DFT results

When Ga$_{3}$P$_{2}$As (space group P3m1, trigonal) is calculated with MACE-MPA-0 (machine-learned potential), the C$_{44}$ is 37.26 GPa, the VRH Poisson's ratio is 0.274, the Vickers hardness (empirical model) is 6.232 GPa, the longitudinal sound speed in the polycrystalline material is 5.488 km s⁻¹, the polycrystalline transverse sound velocity is 3.062 km s⁻¹ and the Θ$_{D}$ (elastic) is 363.6 K.

When BiSbSe$_{2}$Te (space group R3m, rhombohedral) is calculated with PBE+D3(BJ), the C$_{44}$ is 31.32 GPa.

We ran PET-OMAD-S (machine-learned potential) on Ga$_{3}$SbAs$_{2}$ (space group P3m1, trigonal) and found that its C$_{44}$ is 30.64 GPa.

When ordered In$_{0.75}$Ga$_{0.25}$Se$_{0.75}$S$_{0.25}$ (space group P3m1, trigonal) is calculated with PET-OMAD-S+D3(BJ) (machine-learned potential), the C$_{44}$ is 11.03 GPa.

When ordered HgS$_{0.8}$Se$_{0.2}$ (space group R3m, rhombohedral) is calculated with MACE-MPA-0 (machine-learned potential), the C$_{44}$ is 11.76 GPa.

We ran PET-OMat-S (machine-learned potential) on RuFe$_{3}$C$_{4}$ (space group R3, rhombohedral) and found that its C$_{44}$ is 100.6 GPa, its VRH Poisson's ratio is 0.257, its longitudinal sound speed in the polycrystalline material is 6.925 km s⁻¹, its polycrystalline transverse sound velocity is 3.959 km s⁻¹ and its Θ$_{D}$ (elastic) is 632.5 K.

When Na (space group P6$_{3}$/mmc, hexagonal) is calculated with MACE-MPA-0 (machine-learned potential), the C$_{44}$ is 2.67 GPa.

When B2 ScCu (space group Pm-3m) is calculated with LDA, the C$_{44}$ is 53.88 GPa, the VRH Poisson's ratio is 0.317, the longitudinal sound speed in the polycrystalline material is 5.417 km s⁻¹, the polycrystalline transverse sound velocity is 2.803 km s⁻¹ and the Θ$_{D}$ (elastic) is 371.0 K.

We ran SevenNet-0 (machine-learned potential) on TaSi$_{3}$C$_{4}$ (space group P3m1, trigonal) and found that its C$_{44}$ is 75.27 GPa.

We ran PET-OMAD-S (machine-learned potential) on In$_{4}$GaAs$_{3}$N$_{8}$ (space group P3m1, trigonal) and found that its C$_{44}$ is 30.56 GPa, its VRH Poisson's ratio is 0.403, its longitudinal sound speed in the polycrystalline material is 5.040 km s⁻¹, its polycrystalline transverse sound velocity is 2.028 km s⁻¹ and its Θ$_{D}$ (elastic) is 280.7 K.

We ran PBEsol on Fe (space group Fm-3m, cubic) (remark: doubtful) and found that its C$_{44}$ is 269.8 GPa, its VRH Poisson's ratio is 0.248, its longitudinal sound speed in the polycrystalline material is 7.799 km s⁻¹, its polycrystalline transverse sound velocity is 4.513 km s⁻¹ and its Θ$_{D}$ (elastic) is 696.0 K. Experimentally, Fe (Im-3m) has a Poisson's ratio of 0.29 (polycrystal, 295 K), a longitudinal speed of sound of 5950 m/s, or 5.95 km/s (298 K, electrolytic iron) and a transverse speed of sound of 3200 m/s. Experimentally, Fe (α, bcc, Im-3m) has a Debye temperature of 467 K.

When VCrMo₄N₆ (space group P3m1) is calculated with PET-OMat-S (machine-learned potential), the C$_{44}$ is 264.9 GPa, the VRH Poisson's ratio is 0.229, the longitudinal sound speed in the polycrystalline material is 8.476 km s⁻¹, the polycrystalline transverse sound velocity is 5.027 km s⁻¹ and the Θ$_{D}$ (elastic) is 780.7 K.

We ran LDA on ZrSiTe (space group P4/nmm, tetragonal) (remark: doubtful) and found that its C$_{44}$ is 81.50 GPa, its VRH Poisson's ratio is 0.217, its longitudinal sound speed in the polycrystalline material is 5.170 km s⁻¹, its polycrystalline transverse sound velocity is 3.109 km s⁻¹ and its Θ$_{D}$ (elastic) is 377.0 K.

When InGa2P3 (space group P63mc) is calculated with PET-OMat-S (machine-learned potential), the C$_{44}$ is 34.11 GPa, the VRH Poisson's ratio is 0.254, the Vickers hardness (empirical model) is 5.973 GPa, the longitudinal sound speed in the polycrystalline material is 5.324 km s⁻¹, the polycrystalline transverse sound velocity is 3.058 km s⁻¹ and the Θ$_{D}$ (elastic) is 357.0 K.

We ran LDA on PbSnSe$_{2}$ (space group R-3m, rhombohedral) and found that its C$_{44}$ is 55.32 GPa, its VRH Poisson's ratio is 0.249, its longitudinal sound speed in the polycrystalline material is 3.741 km s⁻¹, its polycrystalline transverse sound velocity is 2.164 km s⁻¹ and its Θ$_{D}$ (elastic) is 240.3 K.

When Pb$_{7}$S$_{4}$Se$_{3}$ (space group R-3m, rhombohedral) is calculated with SevenNet-0 (machine-learned potential), the C$_{44}$ is 33.54 GPa, the VRH Poisson's ratio is 0.300, the longitudinal sound speed in the polycrystalline material is 3.126 km s⁻¹, the polycrystalline transverse sound velocity is 1.669 km s⁻¹ and the Θ$_{D}$ (elastic) is 182.1 K.

When ordered Ga$_{1.5}$Al$_{0.5}$NP (space group P3m1, trigonal) is calculated with PET-OMat-S (machine-learned potential), the C$_{44}$ is 45.09 GPa.

When cubic ZrN is calculated with r²SCAN, the C$_{44}$ is 130.3 GPa, the VRH Poisson's ratio is 0.246, the longitudinal sound speed in the polycrystalline material is 8.133 km s⁻¹, the polycrystalline transverse sound velocity is 4.721 km s⁻¹ and the Θ$_{D}$ (elastic) is 680.2 K. When it is measured, the C44 is 138 GPa (295 K, neutron scattering), the Poisson's ratio is 0.25 and the Debye temperature is 515 K (calorimetric).

We ran EAM (force field) on AuPdNi$_{2}$ (space group I-4m2, tetragonal) and found that its C$_{44}$ is 57.33 GPa and its VRH Poisson's ratio is 0.384.

When ordered In$_{0.5}$Al$_{0.5}$P$_{0.5}$Sb$_{0.5}$ (space group P3m1, trigonal) (using the InAlAsSb cell parameters) is calculated with PET-OMat-S (machine-learned potential), the C$_{44}$ is 22.64 GPa, the VRH Poisson's ratio is 0.225, the longitudinal sound speed in the polycrystalline material is 4.309 km s⁻¹, the polycrystalline transverse sound velocity is 2.567 km s⁻¹ and the Θ$_{D}$ (elastic) is 272.8 K.

When ordered Sn$_{0.25}$Si$_{0.75}$ (space group P-4m2, tetragonal) is calculated with PBEsol, the C$_{44}$ is 56.22 GPa, the VRH Poisson's ratio is 0.245, the Vickers hardness (empirical model) is 7.025 GPa, the longitudinal sound speed in the polycrystalline material is 6.162 km s⁻¹, the polycrystalline transverse sound velocity is 3.581 km s⁻¹ and the Θ$_{D}$ (elastic) is 414.6 K.

When Ti$_{6}$AlBSb (space group P-6, hexagonal) is calculated with PET-OMat-S (machine-learned potential), the C$_{44}$ is 91.24 GPa.

When ordered Na$_{0.5}$Li$_{0.5}$NbO$_{2}$ (space group P-3m1, trigonal) is calculated with PET-MAD-S 1.6 (machine-learned potential), the C$_{44}$ is 65.34 GPa, the VRH Poisson's ratio is 0.219, the longitudinal sound speed in the polycrystalline material is 6.787 km s⁻¹, the polycrystalline transverse sound velocity is 4.072 km s⁻¹ and the Θ$_{D}$ (elastic) is 617.5 K.

When B2 MgAu is calculated with LDA, the C$_{44}$ is 63.03 GPa, the VRH Poisson's ratio is 0.349, the longitudinal sound speed in the polycrystalline material is 3.682 km s⁻¹, the polycrystalline transverse sound velocity is 1.775 km s⁻¹ and the Θ$_{D}$ (elastic) is 232.7 K.